1. Mg4Sn3GeSb8 [P1, No. 1]: PET-MAD-S 1.6 (machine-learned potential) G_VRH 16.93 GPa, E_Hill 44.44 GPa, ν (Hill average) 0.312, longitudinal sound velocity v_l (polycrystalline) 3.679 km s⁻¹, polycrystalline shear wave velocity 1.921 km s⁻¹, Debye temperature from elastic constants 197.6 K
2. ordered Mg0.8Hg0.2Te [R-3m, No. 166]: TASK (remark: doubtful: so small a gap may close between the k-points) calculated band gap 0.0 eV
3. PbTiGeO5 [C2/c, No. 15], at a pressure of 8 GPa: r2SCAN meta-GGA median photon energy of the optical transitions 6.822 eV
4. Sr6CTeCl6 [P4/mmm]: SevenNet-0 (machine-learned potential) bulk modulus B_0 37 GPa
5. Mg4Be3S6Se [R3m]: r2SCAN meta-GGA directionally averaged hole effective mass (harmonic mean) 0.678 mₑ
6. ZrMo2SiC4 [P3m1, No. 156]: PBEsol+DMFT calculated band gap 0.0 eV
7. C10H6O6 [C2/c, No. 15]: rVV10 V/N 10 A^3/atom [expt.: volume 10.47 Å³/atom (296 K, diffraction)]
8. AgRu7 [Fm-3m]: MACE-MPA-0 (machine-learned potential) E_f 0.4 eV per atom
9. Cd6MgZnS6Se2 [Fmm2, No. 42], biaxially strained by +2.4% in the (010) plane: DFT (PBEsol) V/N 25 A^3/atom
10. LiGaSe2 [P4/nmm, No. 129], ordered, space group Pccm, 0% unlike pairs: MGGAC calculated band gap 0.0 eV [expt.: LiGaSe2 (Pna21): band gap 3.34 eV (single crystal, 298 K)]
11. KScTe2 [R-3m, No. 166]: DFT-LDA elastic stiffness constant C13 23.95 GPa, elastic stiffness constant C33 61.80 GPa, elastic stiffness constant C44 26.31 GPa, ν (Hill average) 0.250, longitudinal sound velocity v_l (polycrystalline) 3.824 km s⁻¹, polycrystalline shear wave velocity 2.209 km s⁻¹
12. LaYO3 [R-3, No. 148], biaxially strained by +1.5% in the (11-20) plane: r2SCAN meta-GGA strain energy E_s 3.769 meV atom⁻¹, mean in-plane stress σ_∥ (positive = tensile) 2.464 GPa
13. Pt5Ga3 [Pbam, No. 55]: DFT (PBEsol) bulk modulus B_0 214 GPa
14. MgTi3Ir2NiIn2 [Amm2, No. 38]: SevenNet-0 (machine-learned potential) bulk modulus B_0 127 GPa
15. W3Mo2 [Fmmm], +0.75% uniaxial strain along [001]: DFT-LDA (remark: doubtful) strain energy E_s 1.062 meV atom⁻¹
16. V3SnO8 [P2, No. 3], +2.25% biaxial (100) strain at constant perpendicular cell length: DFT (PBEsol) near-Fermi-level density of states (DOS, window half-width ≈ 0.4 eV) 0.452 states/eV per atom, spin polarisation near the Fermi level 87.57 %, largest local spin magnetic moment μ_spin 1.197 Bohr magnetons, strain energy E_s 14.03 meV atom⁻¹, mean in-plane stress σ_∥ (positive = tensile) 9.880 GPa
17. L12 TiPd3, biaxially strained by +2.4% in the (111) plane: DFT-LDA calculated band gap 0.0 eV
18. AgTlVF6 [F-43m, No. 216]: r2SCAN meta-GGA spin polarisation near the Fermi level 100 %, largest local spin magnetic moment μ_spin 1.021 Bohr magnetons
19. Al5BNP3As2 [Pm, No. 6], biaxially strained by +2% in the (100) plane: HSE06 hybrid DFT longest N–neighbour distance in the first coordination sphere 1.566 Å, strain component in the direction normal to (100) -1.169 %
20. In2GaAs3 [C2/m, No. 12], at a pressure of 4 GPa: DFT (PBEsol) longest In–neighbour distance in the first coordination sphere 3.191 Å, relative change in volume ΔV/V_0 -6.672 %
21. NaScTi2O6 [R3]: DFT (PBEsol) (remark: doubtful) conduction-band effective mass 1.60 mₑ
22. BaRh3Ge2 [P6/mmm, No. 191]: PET-OMAD-S (machine-learned potential) min. optical phonon freq. at Γ (imag. as negative) 55.72 cm⁻¹
23. SrMoO4 [I4_1/amd, No. 141]: optB88-vdW conduction-band effective mass 1.26 mₑ
24. YAgCuGa [F-43m, No. 216]: r2SCAN meta-GGA near-Fermi-level density of states (DOS, window half-width ≈ 0.2 eV) 0.308 states/eV per atom, average band velocity magnitude at E_F 7.590 10⁵ m/s, elastic stiffness constant C11 112.9 GPa, elastic stiffness constant C12 83.51 GPa, elastic stiffness constant C44 -0.29 GPa